Computed values

Be2SiO4 (space group I-42d) | hybrid DFT (HSE06) | theoretical minimum direct energy gap 8.16 eV | density ρ 3.23 g/cm³ [measured: Be2SiO4 (R-3): band gap = 8.5 eV (single crystal, 300 K, estimate from VUV reflection and luminescence excitation spectra); Be2SiO4 (phenakite, R-3): density = 2.9 g/cm³]
SrIF (space group P4/nmm) | hybrid DFT (HSE06) | theoretical minimum direct energy gap 5.53 eV
OsSbO$_4$ (space group C2/c) | DFT (r2SCAN) | highest magnetic moment on any atom 0.98 μ_B | J$_s$ 0.00 T | energetic preference for ferromagnetism over the lowest-lying alternative ordering -123.2 meV per magnetic atom
LiV$_2$O$_5$F (space group Cm) | r2SCAN+U | E$_{form}$ -2.46 eV/atom
BaMo$_2$O$_5$(SeO$_3$)$_2$ (space group Cmc2$_1$) | DFT (r2SCAN) | atomic volume 15.5 Å³/atom
CeOsB$_4$ (space group Cmmm) | DFT (r2SCAN) | E$_{form}$ -0.59 eV/atom
Rb2SnSb2 (space group Ibam) | r2SCAN+rVV10 | magnetic moment per atom 0.00 μB per atom
AlS (space group R3m) | r2SCAN+rVV10 | magnetic moment per atom 0.00 μB per atom
Fe3Te (space group Pmmn) | DFT (r2SCAN) (remark: the magnetic order is undecided) | highest magnetic moment on any atom 2.95 μ_B | J$_s$ 1.35 T | magnitude of the spin polarization at the Fermi level 8 % | energetic preference for ferromagnetism over the lowest-lying alternative ordering 1 meV per magnetic atom
Sc3P (space group Pnma) | DFT (r2SCAN) | density ρ 3.34 g/cm³ | energy above the lowest-energy combination of other phases -2 meV per atom | cohesive energy of the solid 4.76 eV/atom | electronic DOS g(E$_F$) 0.53 per eV per atom
NaAlVF$_6$ (space group Imma) | hybrid DFT (HSE06) | theoretical E$_{gap}$ 3.52 eV
YBiTe$_3$ (space group R$\bar{3}$m) | DFT (r2SCAN) | magnetic moment per atom 0.00 μB per atom
NaLi$_2$AlF$_6$ (space group P4$_2$/n) | an optimally tuned hybrid (PBE-based) | theoretical difference between the minimum direct gap and the fundamental gap with the optimally tuned hybrid functional 0.13 eV | tuned SR EXX fraction 47.9 % | Wannier function spread (tuning orbital) 0.60 Å²
Na3GaTiO5 (space group Pna21) | r2SCANh | atomic volume 13.9 Å³/atom
SrCu2ThTe4 (space group P-3m1) | HSEsol | atomic volume 29.8 Å³/atom
PtHgGa (space group P4/nmm) | DFT (r2SCAN) | atomic volume 19.8 Å³/atom